First-principles data

Crystal, Symmetry, expt., Theory, Formation enthalpy [eV atom⁻¹]
Ag16B8BiGa7S32, I-4, -, HSE06, -0.44
Cu3GdO8Pb2Sr2, P4/mmm, -, r²SCAN, -1.90
L12 GeMn3, Pm-3m, -, r²SCAN, -0.13
Na2Ni3O5, P-1, -, r2SCAN+U, -1.30
Cu2Ge2PrSr, P-3m1, -, r²SCAN, -0.61
ordered Ge0.5Si0.5S2, I-4, -, SCAN, -0.57
cubic perovskite lead titanate, -, "PbTiO3 (P4mm): formation enthalpy = -1194 kJ/mol (298 K, Kubaschewski's thermochemical tables)", r2SCANh, -2.52
Fe8Al3, R-3m, -, r²SCAN, -0.17
AgCu7In8Te16, I-4, -, r2SCANh, -0.42
NaGe2N3, Cmc21, -, HSE06, -0.24
lead orthovanadate (Pb3V2O8), P21/c, formation enthalpy = -2374 kJ/mol (298 K), r²SCAN, -2.08
Y8InAl7O24, P-1, -, r2SCAN0, -3.58
Zn15Be16SnSe32, I-4, -, B3LYP, -0.91
Cu2Ga3Ho3, Cmcm, -, r²SCAN, -0.62
scandium oxysulfide (Sc2O2S), P63/mmc, "formation enthalpy = -3.789 eV/atom (hexagonal, 298 K)", HSE06, -3.23
Lu3Ni6Si2, Im-3m, -, r²SCAN, -0.69
Cu2Ir, C2/m, -, r²SCAN, 0.05
hcp cobalt, P63/mmc, "Co (β, fcc, Fm-3m): formation enthalpy = 0.11 kcal/mol, or 0.00477 eV/atom (298 K, relative to α hexagonal Co)", r²SCAN, 0.03
Hf3Na2Te6, C2/m, -, r2SCAN+rVV10, -1.00
AsBiCd2O6, Cmc21, -, PBEsol, -1.29
AgCuSnTe3, P21/m, -, r2SCAN+rVV10, -0.08
magnesium tungstate (MgWO4), Cmmm, "MgWO4 (P2/c): formation enthalpy = -1518.3 kJ/mol (298 K, drop solution calorimetry)", r²SCAN, -2.50
AsBi2Se2, C2/m, -, r2SCAN+D4, -0.29
ordered ZnSe0.2S0.8, I-4m2, -, r2SCAN+rVV10, -0.94